Computed values

Q: What does r2SCAN meta-GGA give for Ta3Rh (Cmcm)?
A: The formation energy is -0.23 eV per atom.

Q: What does DFT-LDA give for Hf2PdAs4 (P-4m2) (+1.5% shear strain between [110] and [001])?
A: The density of states within about 0.2 eV of the Fermi level is 0.351 states/eV per atom.

Task: estimate the r2SCAN+rVV10 result for GeSb2S4 (R3m).
Answer: formation energy -0.26 eV per atom

Q: What does r2SCAN meta-GGA give for m-ZrO2 (uniaxially strained by -3% along [001])?
A: The theoretical band gap is 4.31 eV.
When unstrained ZrO2 (P21/c) is measured, the band gap is 5.5 eV.

Task: estimate the HSE06 hybrid DFT result for SrSiF6 (R-3, no. 148) (remark: doubtful: it relaxed to a cell whose proportions differ from the given one's by over 8%).
Answer: formation energy -3.67 eV per atom

Task: estimate the r2SCAN meta-GGA result for YReNi4 (F-43m) (on the lattice of YMnNi4).
Answer: net magnetic moment 0.68 μB per atom

Task: estimate the evGW0@r2SCAN result for K4Na2SbBi (P-6m2, no. 187) (uniaxially strained by -3.6% along [1-100], zero transverse strain).
Answer: theoretical smallest direct gap 0.895 eV

Task: estimate the DFT (PBEsol) result for HfTi3N2 (Imma).
Answer: volume 12.8 Å³ per atom

Q: What does MACE-MPA-0+D3(BJ) (machine-learned potential) give for Mg2ZrPbO6 (R3, no. 146) (biaxial ε∥ = +1%, (0001) plane)?
A: The volume is 12.2 Å³ per atom.

Q: What does DFT-LDA give for Nb4ZnC2As (P-6m2, no. 187)?
A: The density of states within about 0.2 eV of the Fermi level is 0.347 states/eV per atom.

Q: What does HSE06 hybrid DFT give for SrZn2O3 (Immm, no. 71)?
A: The theoretical smallest direct gap is 3.643 eV.

Q: What does r2SCAN-L give for Y2Sc2O (P4/mmm)?
A: The volume is 21.7 Å³ per atom.